Simulation summary

Calculations on ordered W0.5Mo0.5S2 in R3m with GFN1-xTB (tight binding) (remark: doubtful: it relaxed to a cell whose proportions differ from the given one's by over 8%) yield a theoretical bandgap of 0.9 eV. As measured, W0.5Mo0.5S2 (R3m) has an optical gap of 1.87 eV (nanostructure, 1 layer, 295 K, reflectance contrast). With HSE06@PBE, we obtain for zinc silicon nitride in P2_1/c a theoretical bandgap of 4.4 eV. Calculations on HfTiNbN3 in P-3m1 (uniaxial strain ε = +3% along [0001]) with vdW-DF-cx yield a theoretical bandgap of 0.0 eV. With HSEsol, we obtain for SnSeS in P1 ((001) in-plane biaxial strain of +1%) a theoretical bandgap of 1.3 eV. As measured, SnSeS (alloy, P-3m1) has a band gap of 1.59 eV (nanostructure, diffuse reflectance). With HSE06@PBE, we obtain for ordered W0.75Mo0.25S2 in Pmm2 ((010) in-plane biaxial strain of +1.6%) a theoretical bandgap of 1.3 eV. In experiments on W0.75Mo0.25S2 (alloy, P63/mmc), the band gap is 2.27 eV (1 layer, 300 K, scanning tunnelling spectroscopy). Calculations on Al2NP in P3m1 (at p = 5 GPa) with r2SCAN yield a theoretical bandgap of 0.0 eV. Calculations on ordered Ti0.5Hf0.5O2 in Pnc2 (lattice fixed to that of SnHfO4) with PBE yield a theoretical bandgap of 2.8 eV. When Ti0.5Hf0.5O2 (orthorhombic, Pbcn) is measured, the optical gap is 3.42 eV (nanostructure, nanocrystalline sputtered film, allowed indirect transition, optical transmission). With r2SCAN, we obtain for ordered ZnS0.5Te0.5 in Cm a theoretical bandgap of 1.0 eV. As measured, ZnS0.5Te0.5 (alloy) has a band gap of 2.36 eV. Calculations on PbCaTiSnO6 in F-43m (lattice fixed to that of PbCaHfSnO6) with vdW-DF-C09 yield a theoretical bandgap of 2.4 eV. Calculations on HfZrTi2O8 in Pmmm ((001) in-plane biaxial strain of -2%) with PBEsol yield a theoretical bandgap of 1.9 eV. Calculations on WTi2VO8 in Pmmm (uniaxial strain ε = -0.5% along [100]) with PBE yield a theoretical bandgap of 0.0 eV. With LDA, we obtain for TaNbO5 in Pm (+2% biaxial strain in the (010) plane) a theoretical bandgap of 1.8 eV. Calculations on CuAu-ordered Ga2AsSb in P-4m2 (+3% uniaxial strain along [001]) with PBE+D3(BJ) yield a theoretical bandgap of 0.0 eV. In the lab, unstrained GaAs0.5Sb0.5 (alloy, F-43m) shows a band gap of 0.81 eV. Calculations on CdMnSeTe in Cm (uniaxial strain ε = -0.75% along [100]) with HSE06 yield a theoretical bandgap of 1.6 eV. Calculations on HfTiN2 in P-6m2 (+2% uniaxial strain along [1-100]) with PBEsol yield a theoretical bandgap of 0.0 eV. Calculations on FeZnO2 in P4mm with HSE03 yield a theoretical bandgap of 0.0 eV. Calculations on elemental selenium in P3_121 with LDA yield a theoretical bandgap of 0.4 eV. Measurements on it find a band gap of 1.86 eV. Calculations on AsTaO4 in Cmmm with PBE yield a theoretical bandgap of 0.8 eV. Calculations on Sn4S2SeTe in Pm ((001) in-plane biaxial strain of -1.5%) with HSE06@PBE yield a theoretical bandgap of 0.5 eV. Calculations on Al4Sb3P in Amm2 (Imm2 order) with HSE06@PBE yield a theoretical bandgap of 1.0 eV. Calculations on Cu2PBr in R3m with LDA yield a theoretical bandgap of 0.0 eV. With PBEsol, we obtain for CaHfCd6 in P4/mmm (uniaxial strain ε = +1.6% along [100]) a theoretical bandgap of 0.0 eV. With HSE06@PBE, we obtain for beta-tellurium(VI) oxide (biaxially strained by -4.5% in the (0001) plane, cell otherwise fixed) a theoretical bandgap of 3.1 eV. As measured, unstrained TeO3 (VF3-type rhombohedral (phase I, beta-TeO3), R-3c) has a band gap of 3.25 eV (powder). Calculations on a nanosheet of TiSSe with HSEsol yield a theoretical bandgap of 1.2 eV.